Within DFT-LDA, MnS [R-3m] (-3.6% biaxial strain in the (0001) plane, other dimensions held) (remark: doubtful: so small a gap may close between the k-points) is found to have a computed band gap of 0.1 eV. GeSiCSn [#25] was studied in GGA-PBEsol, where its average volume per atom equals 18 Å^3/atom. Within SevenNet-0 (machine-learned potential), SrCaTi2O6 [Fm-3m] is found to have an average volume per atom of 12 Å^3/atom. Within r²SCAN, ZnCdGe₂O₆ [#146] (at the lattice parameters of CdZnSn₂O₆) is found to have a computed band gap of 1.4 eV. MoNi2Sn [Fm-3m] (+1% biaxial strain in the (001) plane) was studied in LDA (VWN), where its density of states N(E) averaged over approximately E_F ± 0.2 eV equals 1.299 states/eV per atom, its average Fermi velocity equals 2.236 10⁵ m/s, its DOS spin polarization near E_F equals 19.17 % and its largest local spin magnetic moment μ_spin equals 0.390 Bohr magnetons. Within GGA-PBE, NbZr₂HfO₈ [#115] is found to have a unit-cell parameter a of 3.600 angstrom, a unit-cell parameter c of 10.43 angstrom, a ρ_calc of 7.149 g/cm³, an average nearest-neighbor distance ⟨d_NN⟩ of 2.065 angstrom, a d_min(Zr–first shell) of 2.075 angstrom and a maximum distance from Zr to its first-shell neighbors of 2.076 angstrom. PtCoFe₆ [#123] ((001) in-plane biaxial strain of +2%) was studied in GGA-PBEsol, where its lattice strain Δd/d_0 of the (001) planes equals -2.576 %. HfSiC2 [P63mc] was studied in MACE-MPA-0 (machine-learned potential) (remark: doubtful: it relaxed to a cell whose proportions differ from the given one's by over 8%; without LO-TO splitting), where its highest optical phonon frequency at Γ equals 684 cm-1. zincite (ZnO) was studied in PBE+U (remark: without LO-TO splitting), where its highest optical phonon frequency at Γ equals 517 cm-1. In experiments on it, the highest zone-centre phonon is 551.7 cm⁻¹ (single crystal, 10 K, inelastic neutron scattering). CrTiCSi [#160] was studied in r²SCAN (remark: doubtful: it includes the strain energy of another functional's geometry), where its formation energy per atom equals -0.3 eV atom⁻¹. Within LDA+U, scacchite (MnCl₂) [#166] (remark: not the ground state) is found to have an electron effective mass m* of 1.13 m_e. Within GGA-PBEsol, WVCN [#156] (remark: without LO-TO splitting) is found to have a highest optical phonon frequency at Γ of 730 cm-1. Within MACE-MPA-0 (machine-learned potential), Cu [Fm-3m] is found to have a compression modulus of 131 GPa. In experiments on it, the bulk modulus is 140 GPa (fcc). Within GGA-PBE, NiPt₂ZrSi₄ [#6] (+1.2% [001] uniaxial strain) is found to have an average volume per atom of 16 Å^3/atom. PdCo₂ [#164] was studied in MACE-MPA-0 (machine-learned potential), where its average volume per atom equals 13 Å^3/atom. A sheet of MgPbO2 (-3% biaxial strain in its plane) was studied in PBE0@PBE (remark: doubtful), where its ionisation energy equals 5.4 eV. B2 CuPd [Pm-3m] was studied in GGA-PBE, where its average Fermi velocity equals 3.727 10⁵ m/s, its G_VRH equals 44.41 GPa, its polycrystalline Young's modulus (Hill) equals 121.4 GPa, its second-order elastic constant C11 equals 171.7 GPa, its second-order elastic constant C12 equals 142.5 GPa and its second-order elastic constant C44 equals 89.53 GPa. CoMnTe₂ [#51] ((001) in-plane biaxial strain of -1%) was studied in AM05, where its total magnetic moment per atom equals 0.6 μB/atom. Within SevenNet-0 (machine-learned potential), SnZrSrPbO₆ [#123] is found to have an average volume per atom of 14 Å^3/atom. A nanosheet of Y₂Se₃ was studied in MS2, where its EA equals 4.6 eV. Within SCC-DFTB (tight binding), Si [#206] ((001) in-plane biaxial strain of -1.5%) (remark: without LO-TO splitting) is found to have a highest optical phonon frequency at Γ of 479 cm-1. In experiments on unstrained Si (diamond cubic, Fd-3m), the highest zone-centre phonon is 520 cm⁻¹ (single crystal, micro-Raman). theta-TaN [#187] ((0001) in-plane biaxial strain of -1.2%) was studied in GGA-PBEsol, where its DOS at the Fermi level equals 0.032 states/eV per atom, its strain-induced change in total energy equals 8.157 meV atom⁻¹ and its average of the two in-plane principal stresses (tension taken as positive) equals -10.46 GPa. Within PET-MAD-S 1.6+D3(BJ) (machine-learned potential), SiO₂ [#15] (-1.5% [001] uniaxial strain) is found to have an average volume per atom of 14 Å^3/atom. Experimentally, unstrained SiO2 (C2/c) has a volume of 17.22 Å³/atom (diffraction). Sr2Ga3Al5 [P2] (at 4 GPa) was studied in DFT-LDA, where its density of states N(E) averaged over approximately E_F ± 0.2 eV equals 0.230 states/eV per atom. MgCdSn2O6 [R3] (-2% biaxial strain in the (0001) plane) was studied in GGA-PBE, where its lattice strain Δd/d_0 of the (0001) planes equals 1.704 %. Within GGA-PBEsol, SnGe [P3m1] is found to have an average volume per atom of 29 Å^3/atom. rutile MgF2 [P42/mnm] was studied in GGA-PBE, where its computed min. direct gap equals 7.088 eV. As measured, MgF2 (P42/mnm) has a band gap of 12.4 eV (reflectance). Within GGA-PBEsol, Ag₃TlO₂ [#166] (at 7.5 GPa) is found to have a unit-cell parameter a of 5.920 angstrom, a unit-cell parameter c of 10.38 angstrom, a ρ_calc of 8.859 g/cm³, an average nearest-neighbor distance ⟨d_NN⟩ of 2.084 angstrom and a ⟨d_NN⟩ (Tl site, 2-fold coordination) of 2.369 angstrom. LiCH₃Se₃ [#33] was studied in r2SCAN+D4, where its formation energy per atom equals -0.1 eV atom⁻¹. Within AM05, SnHfSr₂O₆ [#12] ((001) in-plane biaxial strain of +1%) is found to have an average volume per atom of 14 Å^3/atom. AlB₂N₃ [#194] (at 6 GPa) was studied in PBE+D3(BJ), where its average volume per atom equals 10 Å^3/atom. Within GGA-PBEsol, K2AgMnF6 [Fm-3m] is found to have a formation energy per atom of -2.3 eV atom⁻¹.